First-principles data

When Pb2ZrTiO6 (P4mm) (P4mm order with 67% unlike pairs) is calculated with PET-OMAD-S (machine-learned potential), the volume is 13.5 Å³/atom.

When Al2NP (#160) (+1.5% (0001) biaxial strain) is calculated with DFT (PBE), the volume is 15.6 Å³/atom.

We ran AM05 on Al2GaP2As (#8) and found that its volume is 21.5 Å³/atom.

When Ni4MgGe (#187) (at p = 10 GPa) is calculated with PET-MAD-S 1.6 (machine-learned potential), the volume is 11.1 Å³/atom.

We ran DFT (PBEsol) on B2 AlRu (#221) and found that its volume is 13.2 Å³/atom. In experiments on it, the volume is 13.39 Å³/atom (diffraction).

We ran r2SCAN meta-GGA on MnCr2O4 (Fd-3m) and found that its volume is 10.7 Å³/atom. In experiments on MnCr2O4 (Fd-3m), the volume is 10.72 Å³/atom (diffraction).

When 2H-copper aluminum oxide (#194) is calculated with rigid-ion Morse (force field), the volume is 9.8 Å³/atom. When it is measured, the volume is 9.99 Å³/atom (diffraction).

We ran DFT (PBE) on GeSi5 (#156) (at p = 1 GPa) and found that its volume is 20.7 Å³/atom.